Calculated properties

RPBE gives cubic Ni₂Zn₃Si [Fd3̄m] (external pressure of 6 GPa) (remark: doubtful) a DOS near E_F (about ±0.4 eV) of 0.304 states/eV per atom.
r2SCAN+D3(BJ)-ATM gives Ti8C5 [R-3m] (-0.5% biaxial strain in the (11-20) plane) a DOS near E_F (about ±0.4 eV) of 0.466 states/eV per atom, an elastic strain energy of 0.755 meV per atom and an average in-plane normal stress (+ tensile, − compressive) of -2.042 GPa.
Experiment gives unstrained FeGe2 (I4/mcm) an ordered moment of 1 μB (for Fe, 4.2 K, approximate). PBEsol gives orthorhombic FeGe₂ [Fmmm] (+4.5% [100]/[001] shear strain) a DOS near E_F (about ±0.4 eV) of 0.469 states/eV per atom, a maximum site-projected spin moment of 1.282 Bohr magnetons and a shearing stress (τ) of 3.156 GPa.
Experimentally, LaCrGe3 (hexagonal perovskite, P63/mmc) has an ordered moment of 1.4 μB (for Cr, 5 K, neutron powder diffraction). r²SCAN gives hexagonal LaCrGe₃ [P6₃/mmc] (magnetic ordering: ferromagnetic) a DOS near E_F (about ±0.4 eV) of 0.378 states/eV per atom, a spin polarisation near the Fermi level of 18.46 % and a maximum site-projected spin moment of 2.189 Bohr magnetons.
r2SCAN+D3(BJ) predicts that rhombohedral As₈Te₉ [R3̄m] has a DOS near E_F (about ±0.4 eV) of 0.175 states/eV per atom.
PW91 predicts that hexagonal Ti₅Ga₄ [P6₃/mcm] has a DOS near E_F (about ±0.4 eV) of 1.081 states/eV per atom.
PBEsol gives tetragonal VNbO₄ [I4̄m2] (magnetic ordering: ferromagnetic) a DOS near E_F (about ±0.4 eV) of 0.527 states/eV per atom, a spin polarisation near the Fermi level of 86.45 % and a maximum site-projected spin moment of 1.330 Bohr magnetons.
PBE predicts that monoclinic AgPd₆AuSn₄ [C2/m] (-1% (001) biaxial strain) has a DOS near E_F (about ±0.4 eV) of 0.332 states/eV per atom.
PBE predicts that D022 NbPd₃ has a DOS near E_F (about ±0.4 eV) of 0.525 states/eV per atom.
PBE+D3(BJ) gives ScB5N6 [P-6m2] (remark: doubtful) a DOS near E_F (about ±0.4 eV) of 0.155 states/eV per atom.
optB86b-vdW gives monoclinic Si₃Ge₇C₂ [Cm] a DOS near E_F (about ±0.4 eV) of 0.136 states/eV per atom.
LDA predicts that monoclinic Ga₂NAs [Pm] has a DOS near E_F (about ±0.4 eV) of 0.095 states/eV per atom.
Experiment gives unstrained CaCu3Ti4O12 (perovskite-like, Im-3) an ordered moment of 1 μB (powder, for Cu, neutron diffraction). PBEsol gives A-site-ordered perovskite CaCu₃Ti₄O₁₂ (+0.75% (111) biaxial strain) a DOS near E_F (about ±0.4 eV) of 0.167 states/eV per atom, a spin polarisation near the Fermi level of 2.13 %, a maximum site-projected spin moment of 0.536 Bohr magnetons, an elastic strain energy of 1.152 meV per atom and an average in-plane normal stress (+ tensile, − compressive) of 2.741 GPa.
PBE gives hexagonal ReSSe [P6̄m2] a DOS near E_F (about ±0.4 eV) of 0.704 states/eV per atom.
PBE gives trigonal HfV₃Nb₂N₆ [P3m1] a DOS near E_F (about ±0.4 eV) of 0.634 states/eV per atom.
PBEsol predicts that trigonal HfTi₃Nb₂N₆ [P3m1] (external pressure of 6 GPa) has a DOS near E_F (about ±0.4 eV) of 0.408 states/eV per atom.
PBEsol predicts that GaVC2 [P3m1] (+2% biaxial strain in the (0001) plane) (remark: doubtful: the average over energy may be far from the value at the Fermi level itself, and can even change the other way) has a DOS near E_F (about ±0.4 eV) of 0.375 states/eV per atom.
r²SCAN gives orthorhombic Au₄In₇Bi [Amm2] (+2.4% (100) biaxial strain) a DOS near E_F (about ±0.4 eV) of 0.338 states/eV per atom and an average in-plane normal stress (+ tensile, − compressive) of 1.923 GPa.
PBEsol predicts that hexagonal VTaC₂ [P6̄] (-1.2% (112̄0) biaxial strain) (remark: doubtful: the average over energy may be far from the value at the Fermi level itself, and can even change the other way) has a DOS near E_F (about ±0.4 eV) of 0.552 states/eV per atom.
WC predicts that trigonal Pb₅Ge₁₁ [P3m1] has a DOS near E_F (about ±0.4 eV) of 0.235 states/eV per atom.
LDA predicts that tetragonal YScV₂Si₄S₄ [I4mm] (+0.8% (001) biaxial strain) has a DOS near E_F (about ±0.4 eV) of 0.469 states/eV per atom.
PBE predicts that Ir4CoCu4Al7 [Cmm2] has a DOS near E_F (about ±0.4 eV) of 0.405 states/eV per atom, a spin polarisation near the Fermi level of -39.04 % and a maximum site-projected spin moment of 1.687 Bohr magnetons.
LDA predicts that cubic Hf₂CN [Fd3̄m] has a DOS near E_F (about ±0.4 eV) of 0.222 states/eV per atom.
revPBE predicts that tetragonal CuCdO₂ [P4/nmm] has a DOS near E_F (about ±0.4 eV) of 0.420 states/eV per atom.
TPSS gives InBN2 [R32] (at 8 GPa) a DOS near E_F (about ±0.4 eV) of 0.116 states/eV per atom.
LAK gives hexagonal Zr₂Fe₃Ge [P6₃/mmc] a DOS near E_F (about ±0.4 eV) of 0.479 states/eV per atom, a spin polarisation near the Fermi level of -6.38 % and a maximum site-projected spin moment of 2.496 Bohr magnetons.
revTPSS predicts that Ir3Ge7-type Mo₃Sb₇ has a DOS near E_F (about ±0.4 eV) of 0.833 states/eV per atom.
rev-vdW-DF2 gives hexagonal Sn₂SeTe₃ [P6̄m2] (constrained to the Mo₂SeTe₃ lattice) a DOS near E_F (about ±0.4 eV) of 0.636 states/eV per atom.
LAK gives cubic Ru₃RhAl₄ [Im3̄m] (remark: doubtful) a DOS near E_F (about ±0.4 eV) of 0.577 states/eV per atom.
MS2 gives trigonal In₆N₅P [P3m1] a DOS near E_F (about ±0.4 eV) of 0.065 states/eV per atom.
LDA predicts that trigonal Sn₂Re₂S₇Se [P3m1] has a DOS near E_F (about ±0.4 eV) of 0.367 states/eV per atom.
PBEsol predicts that monoclinic LiV₂O₄ [P2₁/m] has a DOS near E_F (about ±0.4 eV) of 0.521 states/eV per atom, a spin polarisation near the Fermi level of 85.20 % and a maximum site-projected spin moment of 1.356 Bohr magnetons.